Calculated properties

cubic Rh<sub>2</sub>VMg (Fm-3m) was studied in DFT-PBEsol, where its elastic constant C<sub>12</sub> equals 181.7 GPa, its elastic constant C<sub>44</sub> equals 76.07 GPa, its maximum atom-resolved spin moment equals 0.458 μ_B, its Poisson's ratio (Hill) equals 0.402, its longitudinal wave speed c<sub>L</sub> in a polycrystal equals 5.378 km s⁻¹ and its shear sound speed (polycrystalline) equals 2.175 km s⁻¹. Within HISS, trigonal Al<sub>3</sub>Rh<sub>2</sub>Ru (P-3m1) is found to have a N(E) within ~0.2 eV of E<sub>F</sub> of 0.150 states/eV per atom. SrInGaO4 (Imma) was studied in GW (G₀W₀@HSE06), where its theoretical minimum direct energy gap equals 3.917 eV. tetragonal CsO<sub>4</sub>Cl (P4<sub>2</sub>/nmc) was studied in DFT-PBEsol, where its total (electronic + ionic) dielectric constant equals 5. tetragonal TaBa<sub>2</sub>GeO<sub>6</sub> (P4/mmm) (lattice fixed to that of Ba<sub>2</sub>TaSnO<sub>6</sub>) was studied in MACE-MPA-0 (machine-learned potential), where its polycrystalline shear modulus in the Voigt-Reuss-Hill approximation equals 58.80 GPa, its Young's modulus (Voigt–Reuss–Hill average) equals 147.4 GPa, its elastic constant C<sub>11</sub> equals 186.0 GPa, its elastic constant C<sub>12</sub> equals 67.13 GPa, its elastic constant C<sub>13</sub> equals 69.19 GPa and its elastic constant C<sub>33</sub> equals 127.5 GPa. Within PET-OMat-S (machine-learned potential), cubic CuPt<sub>7</sub> (Fm-3m) ((001) in-plane biaxial strain of +3%) is found to have an E(ε) − E(0) of 12.13 meV atom⁻¹ and an average in-plane normal stress (+ tensile, − compressive) of 4.013 GPa. Within vdW-DF-cx, tetragonal CHN is found to have a lowest optical phonon frequency at Γ (imaginary shown as negative) of 235.9 cm^-1. trigonal Hg<sub>5</sub>Cd<sub>3</sub>S<sub>4</sub>Se<sub>4</sub> (P3m1) was studied in DFT-HSE06, where its theoretical minimum direct energy gap equals 0.299 eV. Within DFT-r2SCAN, rhombohedral GaTi<sub>2</sub>C (R3m) (uniaxially strained by -1% along [1-100]) is found to have an atomic volume of 14 A^3/atom. K2CaPbBr6 (Fm-3m) was studied in DFT (LDA), where its harmonic mean of the directional hole effective masses equals 1.132 m_e. Within PET-MAD-S 1.6 (machine-learned potential), In4GaAlP6 (Cm) is found to have a bulk modulus of 69 GPa. rhombohedral Al<sub>2</sub>Cd<sub>2</sub>O<sub>5</sub> (R3m) was studied in MACE-MPA-0 (machine-learned potential), where its lowest optical phonon frequency at Γ (imaginary shown as negative) equals 51.66 cm^-1. Within GW (G₀W₀@r2SCAN), In3Al3As4P2 (Cm) is found to have a theoretical band gap of 1.8 eV. Within PET-OMat-S (machine-learned potential), orthorhombic Sn<sub>3</sub>Ti<sub>2</sub> (Fdd2) is found to have a lowest optical phonon frequency at Γ (imaginary shown as negative) of 47.44 cm^-1. Within DFT (LDA), orthorhombic SbSeI (Pnma) is found to have an atomic volume of 30 A^3/atom. Experiment gives it a volume of 31.15 Å³/atom (diffraction). Within DFT-r2SCAN, tetragonal Fe<sub>2</sub>TiScC (P4/mmm) (remark: doubtful: a missing or small moment may come from starting with too little spin, or none) is found to have an atomic volume of 12 A^3/atom. Within r2SCAN+rVV10, trigonal PtCoF<sub>6</sub> (P-31c) is found to have a maximum atom-resolved spin moment of 2.678 μ_B. Within rVV10, monoclinic Te<sub>2</sub>AsPCl<sub>2</sub> (Cm) is found to have a heat of formation of -0.4 eV per atom. trigonal Pd<sub>12</sub>Nb<sub>3</sub>Ti (P-3m1) was studied in DFT-r2SCAN, where its atomic volume equals 15 A^3/atom. rhombohedral FeTlCl<sub>6</sub> (R-3) was studied in MS0, where its maximum atom-resolved spin moment equals 3.990 μ_B. rhombohedral PbRb<sub>2</sub>Se<sub>2</sub>O<sub>8</sub> (R-3m) was studied in SevenNet-l3i5 (machine-learned potential) (remark: without LO-TO splitting), where its maximum zone-center phonon frequency (no LO-TO splitting) equals 853 cm^-1. alpha-CO (P2<sub>1</sub>3) was studied in GAM, where its threshold energy for strong absorption (10 per micrometer) equals 6.023 eV, its optical reflectivity at a wavelength of 589 nm equals 2.962 %, its n(589 nm) equals 1.416, its optical constant k at λ = 589 nm equals 0.000, its n(193 nm) equals 1.609 and its optical constant k at λ = 193 nm equals 0.447. When CO (P213) is measured, the refractive index is 1.3 (film, at 632.8 nm, 20 K, laser interferometry). MoSn2S2Se4 (C2/m) was studied in LAK (remark: doubtful), where its degree of spin polarisation around E<sub>F</sub> equals 86.85 %. Within DFT-HSE06, tetragonal Al<sub>8</sub>Cr (I4/mmm) (remark: doubtful) is found to have an atomic volume of 16 A^3/atom. orthorhombic FeYbO<sub>3</sub> (Pnma) was studied in DFT-HSE06, where its maximum atom-resolved spin moment equals 3.964 μ_B. Within DFT-r2SCAN, HfCrRuAl (F-43m) is found to have a maximum atom-resolved spin moment of 3.203 μ_B. rhombohedral AsTe<sub>2</sub> (R-3m) was studied in r2SCAN+D3(BJ), where its density equals 6.653 g/cc, its mean nearest-neighbour distance equals 2.871 Å, its length of lattice vector a equals 3.948 Å and its mean bond length between the Te site and its 3 nearest neighbours equals 2.871 Å. triclinic C<sub>10</sub>H<sub>8</sub>BI<sub>2</sub>N<sub>2</sub> (P-1) was studied in r2SCAN+D3(BJ), where its bulk modulus equals 10 GPa. Nb4GaC2Sb (P-6m2) (at 3 GPa) was studied in LAK, where its N(E) within ~0.2 eV of E<sub>F</sub> equals 0.343 states/eV per atom. Within r2SCAN+D3(BJ), tetragonal NOIF<sub>4</sub> (I4cm) (pressure: 1 GPa) is found to have an atomic volume of 15 A^3/atom. hexagonal Ba<sub>3</sub>Sb<sub>2</sub>P (P-62m) was studied in MACE-MPA-0 (machine-learned potential), where its lowest optical phonon frequency at Γ (imaginary shown as negative) equals 52.11 cm^-1. Within DFT-r2SCAN, monoclinic Cu<sub>2</sub>PdK<sub>2</sub>Cl<sub>8</sub> (C2/m) (remark: doubtful) is found to have a harmonic mean of the directional hole effective masses of 1.798 m_e.